Simulation summary

AgTaO3 [Pm-3m], -3% biaxial strain in the (001) plane by GGA-PBEsol → frequency of the lowest Γ-point optical mode (negative values denote imaginary frequencies) -199.2 cm-1
HfSTe, sheet, biaxially strained in plane by -0.5% by GGA-PBEsol → frequency of the lowest Γ-point optical mode (negative values denote imaginary frequencies) 92.14 cm-1
ZrPb₂GeO₆ [Amm2, #38] by r²SCAN → frequency of the lowest Γ-point optical mode (negative values denote imaginary frequencies) 47.98 cm-1, average high-frequency dielectric constant 5.288, long-wavelength refractive index n∞ averaged over polarisation directions 2.300
wurtzite ZnS [P6₃mc, #186], under uniaxial strain of +0.75% in the [0001] direction by Stillinger-Weber (force field) → frequency of the lowest Γ-point optical mode (negative values denote imaginary frequencies) 83.25 cm-1
HgBe4Te5 [I-4] by PET-OMat-S (machine-learned potential) → frequency of the lowest Γ-point optical mode (negative values denote imaginary frequencies) 56.77 cm-1
Heusler Zn₂CuAu by r²SCAN → frequency of the lowest Γ-point optical mode (negative values denote imaginary frequencies) 103.0 cm-1
ordered AlP₀.₅Sb₀.₅ [P4̄m2, #115], under uniaxial strain of +1.2% in the [100] direction by PBE+D3 → frequency of the lowest Γ-point optical mode (negative values denote imaginary frequencies) 96.21 cm-1
wurtzite InSb, (0001) biaxial strain, ε = -1% by AM05 → frequency of the lowest Γ-point optical mode (negative values denote imaginary frequencies) 31.24 cm-1
hcp Pd [P6₃/mmc, #194], (101̄0) biaxial strain, ε = +2% by r²SCAN → frequency of the lowest Γ-point optical mode (negative values denote imaginary frequencies) 37.96 cm-1
FeRuAl₂O₆ [C2/m, #12] by MACE-MPA-0 (machine-learned potential) → frequency of the lowest Γ-point optical mode (negative values denote imaginary frequencies) -213.5 cm-1
TiTaSi2 [Pmm2] by PET-OMAD-S (machine-learned potential) (remark: doubtful: it relaxed to a cell whose proportions differ from the given one's by over 8%) → frequency of the lowest Γ-point optical mode (negative values denote imaginary frequencies) 173.0 cm-1
Si₂N₂O [Cmc2₁, #36], under uniaxial strain of +2% in the [001] direction by GGA-PBEsol → frequency of the lowest Γ-point optical mode (negative values denote imaginary frequencies) 160.4 cm-1, average high-frequency dielectric constant 3.388, long-wavelength refractive index n∞ averaged over polarisation directions 1.841; vs expt.: unstrained Si2N2O (sinoite, Cmc21): refractive index = 1.74 (at 589 nm, least principal value)
Cs₂SiF₆ [Fm3̄m, #225], under uniaxial strain of +2% in the [111] direction by GGA-PBEsol → frequency of the lowest Γ-point optical mode (negative values denote imaginary frequencies) 57.79 cm-1, average high-frequency dielectric constant 2.047, long-wavelength refractive index n∞ averaged over polarisation directions 1.431, extraordinary minus ordinary refractive index 0.000; vs expt.: unstrained Cs2SiF6 (Fm-3m): refractive index = 1.38 (at 589.3 nm)
Ru₂PtMn₃Sb₃ [P3m1, #156] by PET-OMat-S (machine-learned potential) → frequency of the lowest Γ-point optical mode (negative values denote imaginary frequencies) 27.91 cm-1
hcp Cd [P6₃/mmc, #194] by r²SCAN → frequency of the lowest Γ-point optical mode (negative values denote imaginary frequencies) 36.47 cm-1
NiAs-type FeS [P63/mmc], on the lattice of FeSe by GGA-PBE → frequency of the lowest Γ-point optical mode (negative values denote imaginary frequencies) 34.47 cm-1
GaS, sheet, in-plane uniaxial ε = +0.5%, ⊥ shortest lattice translation by RPBE → frequency of the lowest Γ-point optical mode (negative values denote imaginary frequencies) 71.13 cm-1
AuPt [P6̄m2, #187], (0001) biaxial strain, ε = +2.25% by PET-OMAD-S (machine-learned potential) → frequency of the lowest Γ-point optical mode (negative values denote imaginary frequencies) 50.34 cm-1
wurtzite GaSb [P63mc], -2.4% uniaxial strain along [11-20] by r²SCAN → frequency of the lowest Γ-point optical mode (negative values denote imaginary frequencies) 43.50 cm-1
ordered Sn₀.₀₆₂₅Ge₀.₀₆₂₅Si₀.₈₇₅ [P4̄2m, #111] by PET-OMat-S (machine-learned potential) → frequency of the lowest Γ-point optical mode (negative values denote imaginary frequencies) 87.07 cm-1
cubic BaF2 [Fm-3m], -2% biaxial strain in the (110) plane by MACE-MPA-0 (machine-learned potential) → frequency of the lowest Γ-point optical mode (negative values denote imaginary frequencies) 160.7 cm-1
As₄O₃S₃ [C2, #5] by MACE-MPA-0+D3(BJ) (machine-learned potential) → frequency of the lowest Γ-point optical mode (negative values denote imaginary frequencies) 26.92 cm-1
BiOF [R-3m], -3.6% biaxial strain in the (0001) plane, other dimensions held by GGA-PBEsol → frequency of the lowest Γ-point optical mode (negative values denote imaginary frequencies) 74.74 cm-1, average high-frequency dielectric constant 4.857, long-wavelength refractive index n∞ averaged over polarisation directions 2.204, extraordinary minus ordinary refractive index -0.127; vs expt.: unstrained BiOF (zavaritskite, P4/nmm): refractive index = 2.213 (at 589 nm)
Na2O [Pn-3m], on the lattice of Ag2O by GGA-PBE → frequency of the lowest Γ-point optical mode (negative values denote imaginary frequencies) -125.9 cm-1
MnMgO₂ [R3̄m, #166] by GGA-PBEsol (remark: not the ground state) → frequency of the lowest Γ-point optical mode (negative values denote imaginary frequencies) 153.6 cm-1
Mg₄CGe [P4/mmm, #123] by SevenNet-l3i5 (machine-learned potential) → frequency of the lowest Γ-point optical mode (negative values denote imaginary frequencies) 91.78 cm-1
GaIn₂As₃ [Imm2, #44], applied [001]–[100] shear of +6.75% by GGA-PBE → frequency of the lowest Γ-point optical mode (negative values denote imaginary frequencies) 51.12 cm-1
SrMgSe2 [R-3m] by PET-MAD-S 1.6 (machine-learned potential) → frequency of the lowest Γ-point optical mode (negative values denote imaginary frequencies) 119.1 cm-1
ScAgCs₂F₆ [Fm3̄m, #225], using the Cs₂AgGaF₆ cell parameters by GGA-PBEsol → frequency of the lowest Γ-point optical mode (negative values denote imaginary frequencies) 74.79 cm-1
alpha-quartz GeO2 [P3221] by GGA-PBE → frequency of the lowest Γ-point optical mode (negative values denote imaginary frequencies) 110.5 cm-1
CuO [P4₂/mmc, #131], using the AgO cell parameters by LDA → frequency of the lowest Γ-point optical mode (negative values denote imaginary frequencies) 135.3 cm-1
t-ZrO₂, under 7.5 GPa pressure by GGA-PBE → frequency of the lowest Γ-point optical mode (negative values denote imaginary frequencies) 138.0 cm-1